Crystal  Symmetry  System  experiment  Method  Remark  ΔHf [eV atom⁻¹]
monoclinic ordered Zr0.5Ti0.5Cu  Cm  -  -  PBEsol  -  -0.07
LiCo2  P63/mmc  spins ferromagnetic  -  PBE  doubtful: it includes the strain energy of another functional's geometry  0.21
orthorhombic ordered In0.8Ga0.2N  Imm2  -  -  LDA  -  -0.29
trigonal Ga2BP2Sb  P3m1  -  -  PET-OMAD-S (machine-learned potential)  -  0.08
Sr2Ta2O7  Fd-3m  -  -  revPBE  doubtful: it includes the strain energy of another functional's geometry  -2.97
In2NSb  R3m  -  -  PBEsol  -  0.28
LuCu4Al8  I4/mmm  -  -  RPBE  doubtful: it includes the strain energy of another functional's geometry  -0.26
cubic Os2RbC6  Fd-3m  -  -  MACE-MPA-0 (machine-learned potential)  -  1.71
tetragonal ordered Ba0.5Ca0.5ZrO3  P4/mmm  -  -  PBE  doubtful: it includes the strain energy of another functional's geometry  -3.39
rhombohedral Cd4PtAuLi2  R3m  -  -  PBE  -  -0.32
trigonal ordered W0.5Mo0.5S1.5Se0.5  P3m1  -  -  PBE  doubtful: it includes the strain energy of another functional's geometry  -0.79
cubic ordered Ba0.5Sr0.5HfO3  Fm-3m  -  -  PBEsol  -  -3.48
TiRuFe2O6  R3  -  -  PBE  -  -1.63
cubic CaRbBr3  Pm-3m  -  -  LDA  -  -2.28
orthorhombic VInO3  Pnma  -  -  PBE  doubtful: it includes the strain energy of another functional's geometry  -1.96
monoclinic Pd3PtGeSi3  Pm  -  -  PET-OMat-S (machine-learned potential)  -  -0.53
Na3ScF6  P21/c  -  -  r²SCAN  -  -3.51
orthorhombic MoNbO4  Pmn2_1  -  -  PBEsol  -  -2.29
η2-AlCu  C2/m  started as P-1  formation enthalpy = -9.8 kcal/mol (298 K)  MACE-MPA-0 (machine-learned potential)  -  -0.21
orthorhombic ordered Hf0.25Ti0.75Si  Pmmm  -  -  PBEsol  -  -0.58
TaNi3  Fm-3m  -  -  PET-OMat-S (machine-learned potential)  -  -0.18
TlAlSb2  P-4m2  -  -  revPBE  -  -0.03
orthorhombic Cs2S3  Cmc2_1  -  -  PBEsol  -  -0.88
monoclinic ZnHg2Te3  C2  -  -  LDA  -  -0.15
rhombohedral GeSi3C3Sn  R3m  -  -  vdW-DF-cx  -  0.01
monoclinic Al3Y2BN6  Cm  -  -  PBE  -  -1.05
YHg  Fm-3m  -  -  PBEsol  -  -0.34
orthorhombic Ni3Ru5Ge4  Pmm2  -  -  SevenNet-l3i5 (machine-learned potential)  -  -0.17
CaZnCl4  -  sheet  -  r²SCAN+D3(BJ)  doubtful: it includes the strain energy of another functional's geometry  -1.97
LiGa  Fd-3m  -  formation enthalpy = -69 kJ/mol (by direct reaction calorimetry)  PBEsol  -  -0.34
orthorhombic Pt2Si  Pnma  -  Pt2Si (I4/mmm): formation enthalpy = -0.64 eV/atom (298.15 K, calorimetry)  LDA  doubtful: it includes the strain energy of another functional's geometry  -0.65
rhombohedral LaSb5O12  R-3m  -  -  MACE-MPA-0 (machine-learned potential)  -  -1.90